First-principles data

## Cd₄BeSe₂Te₃ (space group Imm2)
r2SCAN+rVV10 results
volume: 29.5 Å³/atom

## orthorhombic Cu₂GeSe₃
HSE results
volume: 21.9 Å³/atom
measured: Cu2GeSe3 (Cc): volume = 21.48 Å³/atom (293 K, diffraction)

## MgHgS2 (space group R-3m)
r2SCAN+D3(BJ) results
volume: 23.6 Å³/atom

## ordered CGe₀.₅Si₀.₅ (space group P3m1)
PET-MAD-S 1.6 (machine-learned potential) results
volume: 12.2 Å³/atom

## Ti2CuAg3 (space group P-6m2), +0.75% biaxial strain in the (11-20) plane
TM results
volume: 15.9 Å³/atom

## Rb2Se (space group Fdd2)
HSE results
volume: 42.1 Å³/atom
measured: Rb2Se (Fm-3m): volume = 42.97 Å³/atom (diffraction)

## NbCd₃ (space group Pm3̄m)
r²SCAN results
volume: 19.5 Å³/atom
measured: volume = 18.72 Å³/atom (diffraction)

## CuZn₂Al₆ (space group P6̄2m)
HISS results
volume: 15.4 Å³/atom

## TiNbVBi (space group I4/mmm), (100) in-plane biaxial strain of +1%
PET-OMAD-S (machine-learned potential) results
volume: 18.0 Å³/atom

## Zn₃CdSSeTe₂ (space group Cm)
r2SCAN0+SOC results
volume: 26.0 Å³/atom

## TiWIrAl₃ (space group Amm2)
GAM results
volume: 14.8 Å³/atom

## hexagonal VB₂, uniaxially strained by +3% along [0001]
MACE-MPA-0 (machine-learned potential) results
volume: 8.0 Å³/atom
measured: unstrained VB2 (P6/mmm): volume = 7.93 Å³/atom (295 K, diffraction)

## GaCl₂Br (space group C2/m), 6 GPa
r2SCAN+D3(BJ) results
volume: 23.5 Å³/atom

## Zr₂TiS₂Se₄ (space group P3m1)
DFT-LDA results
volume: 21.4 Å³/atom

## Ga₃PAs₂ (space group P3m1), uniaxially strained by +0.5% along [0001]
MS2 results
volume: 22.3 Å³/atom

## Mg₃Ga (space group Pm3̄m)
r2SCAN+rVV10 results
volume: 19.9 Å³/atom